First-principles data

tetragonal Cs2SnICl5 (space group I4mm) by r²SCAN+rVV10 => volume 33.0 Å³ per atom
monoclinic Rb2BiCl3F2 (space group P21/m) by r²SCAN+rVV10 => volume 25.8 Å³ per atom
Na3N (space group Pm-3m) by r2SCAN meta-GGA => volume 26.1 Å³ per atom [lab value: volume = 26.37 Å³/atom (293 K, diffraction)]
monoclinic CsNbWO6 (space group Cc) by r2SCAN meta-GGA => volume 15.8 Å³ per atom
rhombohedral NaSc4Se5 (space group R3m) by r²SCAN+rVV10 => volume 21.3 Å³ per atom
ScHI2 (space group Immm) by r²SCAN+rVV10 => volume 28.9 Å³ per atom
monoclinic NaLi2NbSe4 (space group C2/m) by r²SCAN+rVV10 => volume 21.2 Å³ per atom
monoclinic Li2TiS3 (space group C2/m) by r²SCAN+D4 => volume 16.2 Å³ per atom